Calculated properties

Co$_3$AgAu$_2$Sb$_6$ (space group R$\bar{3}$); DFT (PBEsol); calculated band gap 0.00 eV
CCl3F3Si (space group C2/m); PET-MAD-S 1.6+D3(BJ) (machine-learned potential); average volume per atom 20.5 A^3/atom [experimental value: volume = 21.24 Å³/atom (diffraction)]
ScRhPtSn (space group I-4m2); BEEF-vdW; mean carrier speed at the Fermi energy 2.566 10⁵ m/s
C$_4$H$_8$N$_2$O$_2$Se (space group P$\bar{1}$), +1% biaxial strain in the (010) plane; HSE06+D3; lattice parameter a 5.956 angstrom; lattice parameter b 7.097 angstrom; c-axis lattice parameter 8.749 angstrom; crystal density 1.907 g/cm³; average nearest-neighbor distance 1.168 angstrom; d$_{min}$(Se–first shell) 1.891 angstrom
SbAlI$_6$ (space group C2/m); r2SCAN+rVV10; calculated band gap 2.42 eV
CoNiCu (space group I4mm); DFT (PBEsol); formation energy 0.06 eV/atom
Sn2Re2Se5Te3 (space group P3m1); rev-vdW-DF2; formation energy 0.03 eV/atom
CoAl$_2$SO$_8$ (space group Cmmm), -0.8% biaxial strain in the (001) plane; r2SCAN-L; largest local spin magnetic moment μ$_{spin}$ 0.669 μB
ordered CoSi$_{0.5}$Ge$_{0.5}$ (space group P2$_1$); r2SCAN meta-GGA; bulk modulus K 208 GPa
In2GaPAs2 (space group Imm2); DFT (PBEsol); lattice parameter a 4.132 angstrom; lattice parameter b 12.48 angstrom; c-axis lattice parameter 5.887 angstrom; crystal density 5.255 g/cm³; average nearest-neighbor distance 2.474 angstrom
AuPbBi (space group P3m1), +1% biaxial strain in the (0001) plane; DFT (PBEsol); calculated band gap 0.00 eV
ZrFeNi6 (space group P4/mmm); HISS; total magnetic moment per atom 0.83 μB/atom